Computed values

| Compound | Space group | System | Functional | Remark | Result | lab value |
|---|---|---|---|---|---|---|
| ordered Mg0.5Hg0.5Se | Pmn2_1, No. 31 | neutral interstitial O, 32-atom host supercell | r2SCAN+D4 | - | theoretical maximum bandgap in the neighbourhood of the Fermi energy 0.930 eV; theoretical energy separation between the highest filled and lowest empty states 0.930 eV | - |
| orthorhombic perovskite zinc metagermanate | - | - | HISS | - | theoretical maximum bandgap in the neighbourhood of the Fermi energy 5.115 eV; theoretical energy separation between the highest filled and lowest empty states 5.115 eV | - |
| Ga2MnS2Se2 | P1, No. 1 | - | HSE | - | theoretical maximum bandgap in the neighbourhood of the Fermi energy 2.803 eV; theoretical energy separation between the highest filled and lowest empty states 2.803 eV; maximum local spin moment 4.489 μ_B | - |
| CaBi2ZrO6 (calcium bismuth zirconium oxide) | R3, No. 146 | - | mBEEF | - | theoretical maximum bandgap in the neighbourhood of the Fermi energy 3.666 eV; theoretical energy separation between the highest filled and lowest empty states 3.666 eV | - |
| M-type GdTaO4 | C2/c | Eu substituting for Gd, 1 in 4 | HSE | doubtful | theoretical maximum bandgap in the neighbourhood of the Fermi energy 3.598 eV | - |
| BaH2SiP4O14 | P-1, No. 2 | substitutional N impurity at the O site (site 5 of 7), 7.14% N doping | PBE0 | doubtful | theoretical maximum bandgap in the neighbourhood of the Fermi energy 4.685 eV | - |
| Zr3GeO8 | I-42m, No. 121 | substitutional Se impurity at the Ge site, 1 out of 4 | B3PW91 | - | theoretical maximum bandgap in the neighbourhood of the Fermi energy 4.860 eV; theoretical energy separation between the highest filled and lowest empty states 4.860 eV | - |
| ordered Hf0.75Zr0.25O2 | Amm2, No. 38 | neutral O vacancy (site 4 of 6), 24-atom host supercell | GW (G0W0 from PBEsol) | - | theoretical maximum bandgap in the neighbourhood of the Fermi energy 2.818 eV; theoretical energy separation between the highest filled and lowest empty states 2.533 eV | - |
| stannite copper zinc tin selenide | - | substitutional As impurity at the Sn site, 1 out of 5 | GGA-PBEsol | - | theoretical maximum bandgap in the neighbourhood of the Fermi energy 0.256 eV; theoretical energy separation between the highest filled and lowest empty states 0.000 eV | undoped Cu2ZnSnSe4 (kesterite, I-4): band gap = 1.05 eV (direct, at zone centre, diffuse reflectance and transmission) |
| SrV2O5 (strontium vanadium oxide) | P2_1/m, No. 11 | neutral O vacancy (next to 3 V), 32-atom host supercell | DD-r2SCANH | - | theoretical maximum bandgap in the neighbourhood of the Fermi energy 2.263 eV; theoretical energy separation between the highest filled and lowest empty states 2.263 eV; total magnetization of the cell 0.000 μ_B; maximum local spin moment 0.801 μ_B | - |
| ordered Ge0.8Si0.2 | Cm, No. 8 | neutral Si vacancy (site 2 of 2), 50-atom host supercell | r²SCAN | - | theoretical maximum bandgap in the neighbourhood of the Fermi energy 0.207 eV; theoretical energy separation between the highest filled and lowest empty states 0.000 eV | undoped Ge0.8Si0.2 (alloy, Fd-3m): band gap = 0.86 eV (single crystal) |
| Na3AlF6 | P21/c | Si substituting for Al, 1 in 4 | HSE | - | theoretical maximum bandgap in the neighbourhood of the Fermi energy 8.497 eV; theoretical energy separation between the highest filled and lowest empty states 0.000 eV | - |
| TiSnPtS6 | Cm | - | HSE | - | theoretical maximum bandgap in the neighbourhood of the Fermi energy 1.719 eV; theoretical energy separation between the highest filled and lowest empty states 1.719 eV | - |
| K2PdS2 | Immm | - | DD-RSH-CAM | - | theoretical maximum bandgap in the neighbourhood of the Fermi energy 2.971 eV; theoretical energy separation between the highest filled and lowest empty states 2.971 eV | - |
| ordered MoS0.5Se1.25Te0.25 | Pm, No. 6 | neutral Te antisite on the Mo site (next to 1 S, 3 Se and 2 Te), 24-atom host supercell | RS-DDH | - | theoretical maximum bandgap in the neighbourhood of the Fermi energy 0.419 eV; theoretical energy separation between the highest filled and lowest empty states 0.419 eV | - |
| GaKPH | P3m1, No. 156 | substitutional As impurity at the P site, 25% As doping | HSE | - | theoretical maximum bandgap in the neighbourhood of the Fermi energy 2.452 eV; theoretical energy separation between the highest filled and lowest empty states 2.452 eV | - |
| ordered In0.25Ga0.75P0.25Sb0.75 | Amm2, No. 38 | substitutional Bi impurity at the Sb site (next to 3 Ga and 1 In), 1 out of 12 | B3PW91 | - | theoretical maximum bandgap in the neighbourhood of the Fermi energy 0.690 eV; theoretical energy separation between the highest filled and lowest empty states 0.690 eV | - |
| alpha-PbO2 | Pbcn | - | HSE | - | theoretical maximum bandgap in the neighbourhood of the Fermi energy 0.401 eV; theoretical energy separation between the highest filled and lowest empty states 0.401 eV | PbO2 (β, P42/mnm): optical gap = 1.7 eV |
| Rb2TlInO4 (rubidium thallium indium oxide) | P2/m, No. 10 | neutral Rb vacancy (site 2 of 2), 32-atom host supercell | HSE | - | theoretical maximum bandgap in the neighbourhood of the Fermi energy 1.921 eV; theoretical energy separation between the highest filled and lowest empty states 0.188 eV; total magnetization of the cell 1 μ_B; maximum local spin moment 0.189 μ_B | - |
| ordered Rb2K0.5Na0.5Sb | P-6m2, No. 187 | substitutional As impurity at the Sb site (next to 3 K and 8 Rb), 1 out of 8 | HSEsol | - | theoretical maximum bandgap in the neighbourhood of the Fermi energy 0.607 eV; theoretical energy separation between the highest filled and lowest empty states 0.607 eV | - |
| CdCu2SiS4 | Pmn2_1, No. 31 | - | PBEsol0 | - | theoretical maximum bandgap in the neighbourhood of the Fermi energy 2.946 eV; theoretical energy separation between the highest filled and lowest empty states 2.946 eV | band gap = 2.45 eV (wurtz-stannite, 300 K, indirect) |
| NaTlO2 (sodium thallium oxide) | I4_1/amd, No. 141 | - | r2SCAN+D3(BJ)+SOC | - | theoretical maximum bandgap in the neighbourhood of the Fermi energy 1.040 eV; theoretical energy separation between the highest filled and lowest empty states 1.040 eV | - |
| Ga2SeS | R3m | neutral S vacancy, 28-atom cell | HSE06@PBE | - | theoretical maximum bandgap in the neighbourhood of the Fermi energy 1.302 eV; theoretical energy separation between the highest filled and lowest empty states 1.302 eV | - |
| Fe3Al2Si3 (iron aluminum silicide) | P-1, No. 2 | - | r2SCAN+rVV10 | - | theoretical maximum bandgap in the neighbourhood of the Fermi energy 0.412 eV; theoretical energy separation between the highest filled and lowest empty states 0.412 eV | band gap = 0.18 eV (polycrystal, Arrhenius plot of resistivity) |
| Mg2GeO4 | I41/amd | Ti substituting for Mg, 1 in 8 | PBEsol+SOC | doubtful: the moment doesn't fit the electron count, so bands are partly filled on this k-mesh | theoretical maximum bandgap in the neighbourhood of the Fermi energy 2.756 eV; theoretical energy separation between the highest filled and lowest empty states 0.000 eV | Mg2GeO4 (spinel, Fd-3m): optical gap = 5.1 eV (film, spectroscopic ellipsometry) |
| ordered In0.625Al0.375Sb | Amm2, No. 38 | substitutional P impurity at the Sb site (site 4 of 6), 1 out of 16 | HSE | - | theoretical maximum bandgap in the neighbourhood of the Fermi energy 0.875 eV; theoretical energy separation between the highest filled and lowest empty states 0.875 eV | - |
| SrCu2O2 (strontium copper oxide) | I4_1/amd, No. 141 | substitutional In impurity at the Sr site, 1 out of 6 | r2SCAN+rVV10 | - | theoretical maximum bandgap in the neighbourhood of the Fermi energy 1.722 eV; theoretical energy separation between the highest filled and lowest empty states 0.000 eV | undoped SrCu2O2 (I41/amd): band gap = 3.3 eV |
| InAl2As3 (indium aluminum arsenide) | Cc, No. 9 | substitutional Ge impurity at the In site, 1 out of 8 | LDA | - | theoretical maximum bandgap in the neighbourhood of the Fermi energy 0.771 eV; theoretical energy separation between the highest filled and lowest empty states 0.000 eV | - |
| AlZrTaO6 (aluminum zirconium tantalum oxide) | P4_2nm, No. 102 | neutral O vacancy (site 3 of 3), 36-atom host supercell | HSE | doubtful: this method may have relaxed the cell to another structure than the given one | theoretical maximum bandgap in the neighbourhood of the Fermi energy 2.233 eV; theoretical energy separation between the highest filled and lowest empty states 1.876 eV | - |
| ordered Mg0.5Cd0.5S0.5Te0.5 | I2_12_12_1, No. 24 | neutral S vacancy, 32-atom host supercell | r2SCAN+rVV10 | - | theoretical maximum bandgap in the neighbourhood of the Fermi energy 1.648 eV; theoretical energy separation between the highest filled and lowest empty states 1.648 eV | - |
| SrCaAl4O8 | Imm2 | neutral Al interstitial, 42-atom cell | r2SCAN+D3(BJ) | - | theoretical maximum bandgap in the neighbourhood of the Fermi energy 2.354 eV; theoretical energy separation between the highest filled and lowest empty states 1.295 eV | - |
| Ca3RuO6 (calcium ruthenium oxide) | R-3, No. 148 | neutral O vacancy (site 1 of 2), 40-atom host supercell | HISS | - | theoretical maximum bandgap in the neighbourhood of the Fermi energy 1.399 eV; theoretical energy separation between the highest filled and lowest empty states 1.034 eV; total magnetization of the cell 10 μ_B; maximum local spin moment 1.960 μ_B | - |